Computed values

At the DFT (r2SCAN) level, Zr2Cr2Mn15 [Cm, no. 8] shows an atomic volume of 15.4 Å³/atom.
At the DFT (r2SCAN) level, LiCu3HfSe4 [P-43m] shows an atomic volume of 21.6 Å³/atom.
According to DFT (r2SCAN), SrCuGa4 [Cmcm, no. 63] has an atomic volume of 19.0 Å³/atom.
According to r²SCAN+rVV10, KLiUTe3 [Cmcm] has an atomic volume of 32.7 Å³/atom.
According to DFT (r2SCAN), Ca8Zn2P [C2/m, no. 12] has an atomic volume of 34.5 Å³/atom.
According to r²SCAN+rVV10, C4H14B5NO11 [P-1] has an atomic volume of 8.7 Å³/atom. Measurements on C4H14B5NO11 (P-1) find a volume of 9.13 Å³/atom (120 K, diffraction).
According to DFT (r2SCAN), Ce5UN6 [C2/m, no. 12] has an atomic volume of 16.1 Å³/atom.
At the DFT (r2SCAN) level, Sr2Pd5Sn3 [Ibam, no. 72] shows an atomic volume of 22.4 Å³/atom.